Compound	Space group	Case	Method	Remark	Result	expt.
trigonal MnTiBa2Se6	No. 164	biaxial ε_∥ = +2.25%, (0001) plane	r2SCAN+SOC	not the ground state	magnetization M 0.30 μB/atom	-
monoclinic VNbSe5	No. 5	-	rev-vdW-DF2	-	mean density of states in a window of roughly ±0.4 eV centred on E_F 0.624 states/eV per atom	-
trigonal Zn5HgS6	No. 156	-	DFT-PBEsol	-	softest optical mode frequency at q = 0 (negative if unstable) 25.14 cm^-1	-
monoclinic NiCu2Pt6Co3	No. 12	-	DFT-PBEsol	-	mean density of states in a window of roughly ±0.4 eV centred on E_F 1.060 states/eV per atom; near-E_F spin polarization -48.26 %; shear modulus (VRH average) 106.6 GPa; E_VRH 279.3 GPa; maximum zone-centre vibrational frequency of the computational cell 252.7 cm^-1; largest on-site spin moment 1.922 μB	-
tetragonal TiCuP2	No. 129	-	DFT-PBEsol	doubtful: the average over energy may be far from the value at the Fermi level itself, and can even change the other way	mean density of states in a window of roughly ±0.2 eV centred on E_F 0.358 states/eV per atom	-
CuAlSe2	P42/m	+2.25% biaxial strain in the (001) plane	DFT-PBEsol	-	computed smallest direct gap 2.730 eV	unstrained CuAlSe2 (I-42d): band gap 2.67 eV (295 K)
orthorhombic GaAl2Zn3Y6	No. 71	-	SG4	-	volume per atom 22.3 Å^3/atom	-
monoclinic HgSbOSe	No. 5	-	DFT-r2SCAN	without LO-TO splitting	highest phonon wavenumber at q = 0 (without LO–TO splitting) 543 cm^-1	-
YRh	Pm-3m	on the lattice of ScRh	DFT (LDA)	-	mean density of states in a window of roughly ±0.2 eV centred on E_F 0.520 states/eV per atom; avg. Fermi velocity v_F 5.120 10⁵ m/s	-
triclinic WLu2Y4O12	No. 2	-	DFT-PBEsol	-	E_f -3.41 eV/atom	-
MgZn2Ga2O6	R3m	-	DFT-PBEsol	-	elastic stiffness constant C13 104.4 GPa; elastic stiffness constant C33 272.1 GPa; elastic stiffness constant C44 47.90 GPa; isotropic Poisson ratio (VRH) 0.363; polycrystalline P-wave velocity 6.552 km/s; aggregate shear-wave velocity V_S 3.039 km/s	-
orthorhombic SnTaHf2	No. 63	-	DFT-PBEsol	-	bulk modulus 141 GPa	-